Computed values

crystal, space group, case, functional, remark, result, measured
ordered MgTiIrIn0.5Al0.5, "P-4m2, #115", "under biaxial strain of +1% in the (001) plane, other dimensions fixed", LAK, doubtful, electron band mass 2.18 m0, -
FeCoB2, "Amm2, #38", -, PBEsol, -, cell volume per atom 7.6 Å³/atom, -
C6H16ClIN2Zn, C2/c, -, r²SCAN+D3(BJ), -, frequency of the lowest Γ-point optical mode (negative values denote imaginary frequencies) 19.20 cm⁻¹, -
Sr2Sc2O5, "P4/mmm, #123", "biaxial ε∥ = -0.75%, (100) plane", MACE-MPA-0+D3(BJ) (machine-learned potential), -, cell volume per atom 14.5 Å³/atom, -
Ta4Nb2C3, "P3m1, #156", -, PET-OMat-S (machine-learned potential), without LO-TO splitting, maximum zone-center phonon frequency (no LO-TO splitting) 632 cm⁻¹, -
Ti2Si2CrC5, "P3m1, #156", -, HSE06, -, total magnetic moment per atom 0.20 Bohr magnetons per atom, -
RbLaSe2, "R-3m, #166", -, WC, -, electron band mass 0.62 m0, -
Th3P4-type U3Sb4, -, -, PBEsol, -, cell volume per atom 25.6 Å³/atom, volume 26.87 Å³/atom (diffraction)
CoPt2PdSi4, "Pm, #6", -, PBEsol, -, formation energy -0.70 eV/atom, -
Cr3Hf2Ta3C8, "P2/m, #10", -, HSE12s, -, N(E) within ~0.4 eV of EF 0.155 states/eV per atom; spin polarization near EF 27.63 %; max. atomic spin moment ms 2.586 Bohr magnetons, -
ordered Ga0.75Al0.125In0.125As0.875Sb0.125, "Cm, #8", -1.5% [001] uniaxial strain, vdW-DF2, doubtful: the gap is so narrow that the bands may be crossed or inverted, theoretical Eg^dir 0.086 eV, -
SiO2, "I41/amd, #141", -, LDA, doubtful: it includes the strain energy of another functional's geometry, E − E(Pa-3) -270.3 meV/atom, -
ScZr2Au3Al3, "Amm2, #38", -, HSE06, -, cell volume per atom 18.5 Å³/atom, -
VPtSe3Te, "Pm, #6", -, TASK, -, total magnetic moment per atom 0.16 Bohr magnetons per atom, -
CrNiSn, "F-43m, #216", -, PET-OMat-S (machine-learned potential), not the ground state, VRH shear modulus G 31.91 GPa; aggregate Young's modulus Y (VRH) 83.85 GPa; elastic stiffness c11 121.4 GPa; elastic stiffness c12 51.93 GPa; elastic stiffness c44 30.16 GPa; Voigt-Reuss-Hill Poisson ratio ν_VRH 0.314, -
CaPtO3, "P6322, #182", -, HSE06, doubtful, directional harmonic mean hole mass ⟨1/mh*⟩⁻¹ 2.282 m0, -
C18H12Br4, P-1, +2.4% biaxial strain in the (001) plane, HSE06+D3, -, cell volume per atom 13.7 Å³/atom, -
Mn2Co3Al, P-3m1, -, PBEsol, doubtful, N(E) within ~0.4 eV of EF 0.689 states/eV per atom, -
monoclinic Y2O3, C2/m, -, MS-B86bl, -, theoretical Eg^dir 4.620 eV, Y2O3 (Ia-3): band gap 5.6 eV (approximate value)
CaB2GeO6, R-3, -, PBEsol, -, VRH shear modulus G 71.17 GPa; aggregate Young's modulus Y (VRH) 182.1 GPa; elastic stiffness c11 322.9 GPa; elastic stiffness c12 96.42 GPa; elastic stiffness c13 79.92 GPa, -
TiMo3N4, P2/m, +1.5% biaxial strain in the (001) plane, r2SCAN, -, longest Ti–X distance (X = first-shell neighbor) 2.161 Å; out-of-plane strain ε⊥ for the (001) orientation -0.757 %, -
Y4IrNi3, "I4/mmm, #139", -, PBEsol, -, frequency of the lowest Γ-point optical mode (negative values denote imaginary frequencies) 53.50 cm⁻¹, -
La2FeCuGe2, "P-6m2, #187", -, PBEsol, -, N(E) within ~0.2 eV of EF 0.717 states/eV per atom; spin polarization near EF -54.20 %; max. atomic spin moment ms 2.235 Bohr magnetons, -
Ag5Pd5Sn2, Pmmm, Pmmm order with 67% unlike pairs, r2SCAN, -, formation energy -0.21 eV/atom, -
SrC2, "P-1, #2", using the CaC2 cell parameters, HSE06@PBE, -, theoretical Eg^dir 3.025 eV, -
Sc3Te2S2, "C2/m, #12", -, PBEsol, -, average distance from the Sc site to the atoms in its nearest-neighbour shell 2.533 Å, -
KH, Fm-3m, -, PBEsol+D3(BJ), -, bulk modulus K 17 GPa, "bulk modulus 15.6 GPa (powder, high-pressure X-ray diffraction)"
GaSiO3, "P-31m, #162", -, HSE06, -, formation energy -2.40 eV/atom, -
AgAu5Sn4Sb4, P-1, at 2 GPa, r2SCAN, -, N(E) within ~0.4 eV of EF 0.378 states/eV per atom, -
FePdSe4, "P21/c, #14", -, PBEsol, -, D_calc 7.683 g/cm³; average nearest-neighbor distance ⟨dNN⟩ 2.373 Å; a-axis lattice constant 5.930 Å; b-axis length 5.915 Å; c-axis lattice parameter 5.892 Å; conventional-cell β 90.75 °, -
Y6CdIn5, "Cmmm, #65", -, r2SCAN, -, N(E) within ~0.4 eV of EF 0.527 states/eV per atom, -
BaPd2S4, "P21/m, #11", "biaxial ε∥ = +1.6%, (001) plane", PET-OMat-S (machine-learned potential), -, strain energy per atom 2.687 meV/atom; mean in-plane stress σ∥ (positive = tensile) 1.154 GPa, -